Calculated properties

RbLi4La (No. 191) (-1% uniaxial strain along [0001]) was studied in GGA-PBEsol, where its atomic volume equals 34.6 A^3/atom.

ZnO (P42/mnm) (-0.5% biaxial strain in the (001) plane) was studied in GGA-PBE (remark: doubtful), where its mean electronic dielectric constant ε$_∞$ equals 5.192 and its orientationally averaged refractive index in the long-wavelength limit equals 2.279. As measured, unstrained ZnO (P63mc) has an electronic permittivity of 3.73. As measured, unstrained ZnO (wurtzite, P63mc) has a refractive index of 2.029 (300 K, one of two principal indices).

InAl$_4$GaN$_6$ (#156) was studied in GGA-PBE, where its hole eff. mass (directional harmonic avg.) equals 0.781 m_e.

Within PBE+rVV10L, TaMoN$_2$ (#174) is found to have a density of states within about 0.4 eV of the Fermi energy of 0.518 states/eV per atom.

Within GGA-PBE, Y2ScInN4 (Cm) (remark: doubtful: it includes the strain energy of another functional's geometry) is found to have a ΔH$_f$ of -1.22 eV per atom.

Within DFT-LDA, ordered ScIn$_{0.5}$Ga$_{0.5}$O$_3$ (#146) is found to have a ΔH$_f$ of -2.96 eV per atom.

HgAu$_2$N (#123) was studied in DFT-LDA (remark: doubtful: it relaxed to a cell whose proportions differ from the given one's by over 8%), where its lowest zone-centre optic mode frequency (negative when imaginary) equals -70.32 1/cm.

ScGaSb$_2$ (#156) was studied in GGA-PBEsol, where its atomic volume equals 31.6 A^3/atom.

Within r2SCAN meta-GGA, Zr$_2$PtNiSi$_4$ (#6) ((001)-plane biaxial strain: +1%) is found to have a density of states within about 0.2 eV of the Fermi energy of 0.282 states/eV per atom.

Within MACE-MPA-0 (machine-learned potential), CdSc$_2$O$_4$ (#227) is found to have a ΔH$_f$ of -2.98 eV per atom.

MgZnO2 (Pc) was studied in GGA-PBEsol, where its lowest zone-centre optic mode frequency (negative when imaginary) equals 100.8 1/cm, its mean electronic dielectric constant ε$_∞$ equals 3.726 and its orientationally averaged refractive index in the long-wavelength limit equals 1.930.

orthorhombic lead(II) chloride ((001)-plane biaxial strain: +3%) was studied in r2SCAN meta-GGA, where its atomic volume equals 27.5 A^3/atom. Experiment gives unstrained PbCl2 (Pnma) a volume of 25.91 Å³/atom (diffraction).